First-principles data

[MACE-MPA-0 (machine-learned potential)] LaAgSb (space group I41md): average volume per atom = 27.6 Å³/atom
[r2SCAN+D3(BJ)] Ruddlesden-Popper Ba2ZrO4, at a pressure of 3 GPa: average volume per atom = 16.4 Å³/atom [measured: Ba2ZrO4 (I4/mmm) at ambient pressure: volume = 17.16 Å³/atom (diffraction)]
[PBEsol] In2Al2N3As (space group Pm), biaxially strained by -1% in the (001) plane: average volume per atom = 15.1 Å³/atom
[PBEsol] In7PAs6 (space group R3m), uniaxially strained by -1% along [11-20]: average volume per atom = 27.7 Å³/atom
[PET-OMat-S (machine-learned potential)] ordered Mg0.75Zn0.25Se (space group R-3m), at a pressure of 10 GPa: average volume per atom = 18.2 Å³/atom
[B1WC] MoN2 (space group P-6m2), -2% biaxial strain in the (0001) plane: average volume per atom = 8.9 Å³/atom
[rev-vdW-DF2] Ba2AgCuSb2 (space group P-6m2): average volume per atom = 31.2 Å³/atom
[HSE06+D3(BJ)] ordered Si0.25Ge0.75SSe (space group Imm2): average volume per atom = 24.3 Å³/atom
[PBEsol] Al3B4N7 (space group R3m), at a pressure of 2.5 GPa: average volume per atom = 7.8 Å³/atom
[LDA] MgPd5 (space group Cmmm): average volume per atom = 14.3 Å³/atom
[PBEsol] LaSrSb2As2 (space group Amm2): average volume per atom = 27.1 Å³/atom
[SevenNet-l3i5 (machine-learned potential)] nickel diantimonide (NiSb2) (space group Fm-3m): average volume per atom = 22.1 Å³/atom [measured: NiSb2 (Pnnm): volume = 20.95 Å³/atom (diffraction)]
[PET-MAD-S 1.6 (machine-learned potential)] ordered Cs0.25Rb0.5K0.25F (space group Imm2): average volume per atom = 23.5 Å³/atom
[PBEsol] LaIrCu (space group Imma): average volume per atom = 17.8 Å³/atom
[r2SCAN+D3(BJ)] Sc3S4 (space group I4/mmm), biaxially strained by -1.6% in the (100) plane: average volume per atom = 18.8 Å³/atom
[HSE06] Sc6CuAuIn4 (space group I4/mmm): average volume per atom = 21.2 Å³/atom
[LDA] Lu2NBi (space group P4/nmm): average volume per atom = 20.6 Å³/atom
[HSE06] BaIn2Te4 (space group I422): average volume per atom = 38.3 Å³/atom
[PBEsol] HfPd6Zn (space group P4/mmm), biaxially strained by +0.75% in the (001) plane: average volume per atom = 14.9 Å³/atom
[r2SCAN] InPd (space group P63/mmc): average volume per atom = 20.2 Å³/atom
[Stillinger-Weber (force field)] ordered Cd0.25Hg0.25Zn0.5Se (space group Cm), uniaxially strained by +1% along [100]: average volume per atom = 25.3 Å³/atom
[HSE06] Zr3Si (space group Pm-3n): average volume per atom = 19.9 Å³/atom
[PBEsol] ordered RhBiSe0.75S0.25 (space group R3), uniaxially strained by -0.8% along [11-20]: average volume per atom = 20.2 Å³/atom
[PBEsol] K2PbGeBr6 (space group R3), at a pressure of 6 GPa: average volume per atom = 27.1 Å³/atom